Calculated properties

DFT (PBEsol) run on pyrargyrite silver orthothioantimonite in #161 finished: average volume per atom = 21.3 A^3/atom [measured: volume = 21.91 Å³/atom (diffraction)]
DFT (PBEsol) run on InGa2AlP4 in Cm, at 1.5 GPa finished: average volume per atom = 21.0 A^3/atom
SevenNet-0 (machine-learned potential) run on disilver telluride (Ag2Te) in #139 finished: average volume per atom = 25.8 A^3/atom [measured: Ag2Te (P21/c): volume = 22.56 Å³/atom (297 K, diffraction)]
PBE+rVV10L run on B2 FeCo in Pm-3m finished: average volume per atom = 11.4 A^3/atom [measured: volume = 11.66 Å³/atom (diffraction)]
DFT (PBE) run on IrCuAl in #12, at 4 GPa finished: average volume per atom = 13.3 A^3/atom
SevenNet-0 (machine-learned potential) run on ordered VGe0.5Sn0.5 in #160 finished: average volume per atom = 19.4 A^3/atom
PBE+D3(BJ) run on ordered AlSe0.25S0.75 in #164, P-3m1 site ordering, fraction of unlike pairs = 0% finished: average volume per atom = 22.2 A^3/atom
LAK run on HfZrN2 in P-6m2, -0.5% uniaxial strain along [1-100] finished: average volume per atom = 12.1 A^3/atom
SevenNet-0 (machine-learned potential) run on Co2Pd in #71, ε_biax = +3% in the (001) plane (remark: doubtful: it relaxed to a cell whose proportions differ from the given one's by over 8%) finished: average volume per atom = 13.1 A^3/atom
DFT (PBE) run on ordered Sn0.0625Si0.4375Ge0.5 in #8, ε_biax = +2.4% in the (100) plane finished: average volume per atom = 23.7 A^3/atom
DFT-LDA run on Ag3Cu3Pb2 in #25 finished: average volume per atom = 16.8 A^3/atom
DFT (PBE) run on NbC in P-6m2 finished: average volume per atom = 11.6 A^3/atom [measured: NbC (Fm-3m): volume = 11.16 Å³/atom (diffraction)]
Stillinger-Weber (force field) run on ordered HgS0.5Te0.5 in #156, ε_biax = +0.5% in the (0001) plane finished: average volume per atom = 29.2 A^3/atom
PET-OMat-S (machine-learned potential) run on PdFe in #221 (remark: not the ground state) finished: average volume per atom = 14.1 A^3/atom
GFN1-xTB (tight binding) run on ordered GaP0.25As0.75 in #38 finished: average volume per atom = 23.6 A^3/atom
DFT (PBE) run on AuGa4 in #68 finished: average volume per atom = 19.3 A^3/atom